We ran r2SCAN+D3(BJ)-ATM on monoclinic Ga2S3 (Cc) (at 8 GPa) and found that its cell volume per atom is 18.8 Å³/atom. Experiment gives Ga2S3 (Cc) at ambient pressure a volume of 21.34 Å³/atom (294 K, diffraction).
We ran WC on BaCdSn intermetallic (P6<sub>3</sub>mc, #186) and found that its cell volume per atom is 30.8 Å³/atom.
We ran DFT-PBEsol on Cs<sub>6</sub>H<sub>4</sub>IBr (C2/m, #12) and found that its ⟨ε<sub>∞</sub>⟩ is 3.085 and its mean long-wavelength refractive index is 1.756.
When V<sub>2</sub>Al<sub>3</sub> intermetallic (C2/m, #12) (+2% uniaxial strain along [001]) is calculated with DFT-PBEsol (remark: without LO-TO splitting), the ω<sub>max</sub>(Γ) is 363 cm⁻¹.